Crystal & Space group & System & Theory & Remark & Result & observed \\
\hline
BaBiBS4 & C2/m & - & PBEsol & - & volume 23.6 Å³ per atom & volume = 24.76 Å³/atom (293 K, diffraction) \\
Ba2AuN & R3m & - & GW (G₀W₀@r2SCAN) & - & calculated band gap 1.21 eV & - \\
La3ZrO & Pm-3m & - & SevenNet-l3i5 (machine-learned potential) & - & volume 26.3 Å³ per atom & - \\
ordered Ge0.75Sn0.25 & R3m & - & PET-OMAD-S (machine-learned potential) & metallic, and in good metals electrons carry most of the heat; the lattice part leaves out scattering by electrons, so may be too high & mean lattice thermal conductivity at 300 K 17.20 W/(m K); lattice thermal conductivity across the c axis at 300 K 17.52 W/(m K); lattice thermal conductivity along the c axis at 300 K 16.55 W/(m K); mean lattice thermal conductivity at 300 K with a single isotope of each element 18.33 W/(m K) & - \\
ordered CdSe0.6Te0.4 & Imm2 & +0.8% biaxial strain in the (010) plane & r2SCAN & - & volume 31.5 Å³ per atom & - \\
ordered In0.25Ga0.75P0.5Sb0.5 & Pm & -1.5% uniaxial strain along [100] & HSE06 & - & volume 25.4 Å³ per atom & - \\
Li2O & P42/mnm & +3% biaxial strain in the (001) plane & HSE06 & - & calculated band gap 4.72 eV & unstrained Li2O (Fm-3m): optical gap = 6.6 eV (optical absorption) \\
Al2TeSe4 & I4/m & - & PET-OMat-S (machine-learned potential) & without LO-TO splitting & highest zone-center phonon frequency 401 cm⁻¹ & - \\
ordered PdIn0.5Al0.5 & P6_3/mmc & - & r2SCAN & - & density 8.737 g/cm³; mean distance to the nearest neighbour 2.628 Å; lattice constant a 4.245 Å; lattice constant c 8.637 Å; shortest distance from Pd to another atom 2.558 Å & - \\
ordered GeS0.5Se0.5Te & Imm2 & - & HSE06 & - & density of states within about 0.2 eV of the Fermi level 0.416 states/eV per atom & - \\
SnGe3Si8 & P3m1 & - & HISS+SOC & - & calculated smallest direct gap 1.145 eV; hole mass (harmonic mean over directions) 0.228 m_e & - \\
B2 RhIn & - & - & HSE03 & - & volume 16.4 Å³ per atom & volume = 16.32 Å³/atom (diffraction) \\
body-centered cubic molybdenum & - & +1% uniaxial strain along [110] & HSE06 & - & density of states within about 0.2 eV of the Fermi level 0.444 states/eV per atom; mean Fermi velocity 9.672 10⁵ m/s & - \\
MgZn3TeS2Se & Amm2 & - & SevenNet-l3i5 (machine-learned potential) & - & transverse speed of sound in a polycrystal 2.105 km/s; elastic Debye temperature 243.4 K & - \\
TaGa & Cmcm & - & HSE12 & - & density of states within about 0.2 eV of the Fermi level 0.163 states/eV per atom; mean Fermi velocity 5.723 10⁵ m/s & - \\
Lu2CrO6 & I-42m & on the lattice of Lu2MoO6 & HSE06 & - & mean distance to the nearest neighbour 1.912 Å; mean distance from the Cr site to its 4 nearest neighbours 1.631 Å & - \\